Calculated properties

## CoNiAl2 (space group P21), (001) surface, 13.7 Å film
r2SCAN meta-GGA results
work function φ: 4.47 eV

## SnPtS2Se2 (space group C2/m), 2D sheet, 1 layer thick
PBE+D3(BJ) results
EA: 4.69 eV

## Ga2O3 (space group R3m)
DFT (PBEsol) results
ε(0): 20.6
experiment: Ga2O3 (C2/m): static permittivity = 9.93

## SrCu2O2 (space group Fddd)
DFT (PBE) results
lattice parameter along the a axis: 7.852 Å
cell parameter along the b axis: 7.854 Å
cell parameter along the c axis: 9.862 Å

## Y2ScGaN4 (space group Cm)
HSEsol results
theoretical minimum direct band gap: 2.282 eV

## gold monobromide (space group P42/ncm), 2D sheet, 3 layers thick
rev-vdW-DF2 results
EA: 4.03 eV

## scandium orthoaluminate perovskite (space group Pnma), (001) surface plane, 9.8 Å slab
DFT (PBEsol) results
E_vac − E_VBM: 6.39 eV

## hcp copper, (0001) surface plane, 6.2 Å slab
DFT (PBE) results
remark: doubtful
density of states within about 0.2 eV of the Fermi energy: 0.356 states/eV per atom

## ScGaN2 (space group P3m1), (11-20) surface, 10.1 Å film
DFT-LDA results
remark: doubtful: it includes the strain energy of another functional's geometry
E_surf: 1.57 J m-2

## titanium trisulphide (space group P21/m)
HSEsol results
theoretical minimum direct band gap: 1.105 eV
experiment: band gap = 1.07 eV (optical absorption)

## orthorhombic lanthanum orthotantalate
DFT (PBE) results
lattice parameter along the a axis: 3.974 Å
cell parameter along the b axis: 14.97 Å
cell parameter along the c axis: 5.668 Å
theoretical density: 7.564 g cm⁻³
mean nearest-neighbour distance: 2.039 Å
minimum distance between any two atoms: 1.924 Å
experiment: a = 3.946, b = 14.706, c = 5.664 Å (diffraction, on the paper's own axes)

## Mo3VS7Se (space group Cm)
GFN1-xTB (tight binding) results
remark: doubtful: it relaxed to a cell whose proportions differ from the given one's by over 8%
density of states within about 0.4 eV of the Fermi energy: 0.434 states/eV per atom

## GeBi2I2 (space group R-3m), 2D sheet, 2 layers thick
DFT-LDA results
remark: doubtful
density of states within about 0.2 eV of the Fermi energy: 0.032 states/eV per atom

## cubic Laves phase YNi2, Co dopant on a Ni site, 1 out of 16
DFT (PBE) results
energy of substitution: 0.46 eV

## GeSiO4 (space group P21/c), (010) surface, 4.4 Å film
PBE0+D3(BJ) results
theoretical band gap: 5.58 eV

## MnPt2Ni9 (space group P2/m), neutral Ni vacancy (site 1 of 4), 24-atom cell, μ_i = μ_i(pure element)
SevenNet-l3i5 (machine-learned potential) results
formation enthalpy: 1.10 eV

## strontium difluoride (space group Pnma), (001) surface plane, 14.8 Å slab
PBE0@PBE results
theoretical band gap: 8.76 eV

## CuGaSSe (space group I212121)
DFT (PBE) results
lattice parameter along the a axis: 5.517 Å
cell parameter along the b axis: 5.555 Å
cell parameter along the c axis: 10.99 Å

## YInGa2Al4O12 (space group R3)
SevenNet-0 (machine-learned potential) results
volume: 10.4 Å3/atom

## H4MnO2Cl2 (space group C2/m)
PBEsol+U results
remark: not the ground state
maximum atom-resolved spin moment: 4.613 Bohr magnetons

## Si3GeO8 (space group C2)
rigid-ion Morse (force field) results
volume: 14.5 Å3/atom

## Hf2ZrSn3N8 (space group P1)
HSE03 results
theoretical largest eigenvalue gap in the neighborhood of the Fermi level: 2.091 eV
theoretical highest occupied to lowest unoccupied eigenvalue gap: 2.091 eV

## indium(III) phosphide (space group I-4m2)
PBE+D3(BJ) results
volume: 25.6 Å3/atom
experiment: InP (F-43m): volume = 25.27 Å³/atom (diffraction)

## Si6C4SnGe (space group P1)
MACE-MPA-0 (machine-learned potential) results
volume: 14.0 Å3/atom

## CuInSSe (space group Cc)
DFT (PBE) results
K_0: 59 GPa

## Ga5As4Sb (space group Cm), (010) surface plane, 8.1 Å slab
DFT (PBEsol) results
EA: 4.03 eV

## HgZn2SeTe2 (space group Imm2), (100) surface plane, 6.4 Å slab
HSE06@PBE results
E_vac − E_VBM: 5.68 eV

## SnSi2Ge3 (space group P1)
GFN1-xTB (tight binding) results
volume: 24.5 Å3/atom

## BaNiS2 (space group P4/nmm)
DFT (PBEsol) results
lattice parameter along the a axis: 4.339 Å
cell parameter along the c axis: 8.760 Å
theoretical density: 5.238 g cm⁻³
mean nearest-neighbour distance: 2.479 Å
minimum distance between any two atoms: 2.260 Å
experiment: a = 4.44, c = 8.897 Å (tetragonal layered, edge-sharing NiS5 pyramids, single crystal, single-crystal x-ray diffraction), density = 4.94 g/cm³ (tetragonal, single crystal, directly measured density)

## 2H-silver gallate, N dopant on an O site, 6.25% N-doped
DFT (PBE) results
lattice parameter along the a axis: 3.046 Å
cell parameter along the c axis: 12.46 Å
mean dopant-site bond length (CN = 4): 2.005 Å
ΔV/V (per-atom volumes): 0.016 %

## Hf2Ta3Nb3C8 (space group P1)
DFT (PBE) results
density of states within about 0.4 eV of the Fermi energy: 0.314 states/eV per atom

## Ta4Nb2CN5 (space group Pm)
WC results
density of states within about 0.4 eV of the Fermi energy: 0.138 states/eV per atom